Within LDA, alpha-Fe is found to have a mean atomic volume of 10.6 Å³ per atom. Experimentally, it has a volume of 11.73 Å³/atom (diffraction). Within HSE06@PBE, rutile-type Br$_{2}$Ca (+1% uniaxial strain along [110]) is found to have a calculated E$_{gap}$ of 5.79 eV. Within HSE06, AlN [P-6m2] (started as P-6m2) is found to have a calculated E$_{gap}$ of 2.95 eV. Experiment gives AlN (P63mc) a band gap of 6.19 eV (7 K). GeSi [R-3m] (-1% uniaxial strain along [11-20]) was studied in PBEsol (remark: without LO-TO splitting), where its highest optical phonon frequency at Γ equals 468 cm^-1. Experimentally, Si0.5Ge0.5 (diamond-type random alloy, Fd-3m) has a highest zone-centre phonon of 490 cm⁻¹ (film, 300 K, Raman scattering). Within PBE, alpha-Si3N4 [P31c] is found to have an E$_{f}$ of -1.06 eV/atom. Experimentally, Si3N4 (P31c) has a formation enthalpy of -828.9 kJ/mol (α). Within PBE+D3(BJ), S$_{3}$Se$_{3}$Sn$_{2}$V [P3m1] (-1% biaxial strain in the (0001) plane) is found to have a total magnetic moment per atom of 0.12 μ_B/atom. Si$_{2}$Ti [Fm-3m] was studied in PET-MAD-S 1.6 (machine-learned potential), where its mean atomic volume equals 17.2 Å³ per atom. In the lab, Si2Ti (Fddd) shows a volume of 14.14 Å³/atom (diffraction). Pb2HfTiO6 [Amm2] was studied in PBE (remark: doubtful), where its CBM effective mass equals 1.16 m_e.